Simulation summary

1. BP (boron phosphide) (R-3m, #166): RPBE+D3 volume 11.8 Å³/atom; vs experiment: BP (F-43m): volume 11.68 Å³/atom (diffraction)
2. CI4Pb4 (I4/mmm, #139): r2SCAN heat of formation -0.02 eV per atom
3. siderite (iron carbonate): PBE+U (remark: not the ground state) largest on-site spin moment 3.788 Bohr magnetons; vs experiment: ordered moment 5 μB (calcite type, for Fe, neutron diffraction)
4. Cd6S3Se2Te (P31m), -1.5% uniaxial strain along [1-100]: PET-OMAD-S (machine-learned potential) volume 27.2 Å³/atom
5. Sb2Mn2O7 (Fd-3m): PBEsol (remark: not the ground state) Hill shear modulus 87.16 GPa, Young's modulus (Voigt–Reuss–Hill average) 227.4 GPa, single-crystal elastic constant C11 313.2 GPa, single-crystal elastic constant C12 134.0 GPa, single-crystal elastic constant C44 85.58 GPa, largest on-site spin moment 2.358 Bohr magnetons
6. Co (cobalt) (Fd-3m, #227): PBEsol a 6.403 Å, ρ_calc 8.945 g/cm^3, mean nearest-neighbor separation 2.394 Å; vs experiment: Co (α): density 8.9 g/cm³ (293 K)
7. spinel magnesium chromite, uniaxial [111] strain of -2.4%, laterally clamped: rigid-ion Morse (force field) (remark: not the ground state) strain energy E_s 5.898 meV atom⁻¹, applied uniaxial stress (σ > 0 for tension) -7.525 GPa
8. ordered In2S1.5Se1.5 (P2/m, #10): SevenNet-0+D3(BJ) (machine-learned potential) Hill shear modulus 11.42 GPa, Young's modulus (Voigt–Reuss–Hill average) 31.21 GPa, isotropic Poisson ratio (VRH) 0.367
9. CrMoO6 (Pmm2, #25): PET-OMat-S (machine-learned potential) (remark: without LO-TO splitting) highest Γ-point phonon frequency 1013 cm⁻¹
10. Al2As2Ga3N3 (R3m, #160): LDA volume 14.9 Å³/atom
11. cubic strontium titanate: GW (G₀W₀@PBE) calculated band gap 3.31 eV; vs experiment: band gap 3.2 eV (bulk)
12. TiWAl6 (P4/mmm): r2SCAN (remark: without LO-TO splitting) highest Γ-point phonon frequency 383 cm⁻¹
13. B2NP (C2/m, #12): r2SCAN+rVV10 heat of formation -0.34 eV per atom
14. ilmenite-type CoMnO3: PBE+U largest on-site spin moment 3.070 Bohr magnetons
15. Ru4NiSi10 (I4/m), on the lattice of Co4NiSi10: PBE DOS near E_F (about ±0.4 eV) 0.206 states/eV per atom
16. ordered Sn0.4Si0.6 (Imm2, #44): GFN1-xTB (tight binding) volume 26.0 Å³/atom
17. Li2FeO3 (Cmc21), -1% biaxial strain in the (100) plane: PBEsol a 9.063 Å, b 5.543 Å, lattice parameter c 4.977 Å, ρ_calc 3.127 g/cm^3, mean nearest-neighbor separation 1.803 Å, shortest Li nearest-neighbour distance 1.929 Å
18. ordered In0.5Al0.5P0.5Sb0.5 (P-4m2, #115): PBEsol a 4.242 Å, lattice parameter c 12.02 Å, ρ_calc 4.524 g/cm^3, mean nearest-neighbor separation 2.541 Å, shortest Al nearest-neighbour distance 2.458 Å, longest Al–neighbour distance in the first coordination sphere 2.631 Å
19. AgFeO2 (silver ferrite) (R-3m, #166), uniaxial [1-100] strain of +4.5%, laterally clamped: WC DOS near E_F (about ±0.2 eV) 0.780 states/eV per atom, mean carrier speed at the Fermi energy 1.307 10⁵ m/s, spin polarisation in the vicinity of the Fermi level -89.27 %, largest on-site spin moment 0.994 Bohr magnetons
20. hcp rhenium (P6_3/mmc, #194), biaxially strained by +1% in the (11-20) plane: EAM (force field) (remark: without LO-TO splitting) highest Γ-point phonon frequency 243 cm⁻¹
21. AsClF2La2 (P4mm, #99): r2SCAN bulk modulus B 77 GPa
22. B2FeNi (Imma, #74): PBEsol magnetic moment 0.18 μB per atom
23. ordered In0.5Ga0.5N (P-4m2, #115), biaxially strained by -0.5% in the (001) plane: PET-OMAD-S (machine-learned potential) (remark: without LO-TO splitting) highest Γ-point phonon frequency 613 cm⁻¹
24. ordered In0.25Al0.75N (P3m1, #156), biaxially strained by -0.5% in the (0001) plane: MACE-MPA-0 (machine-learned potential) volume 11.8 Å³/atom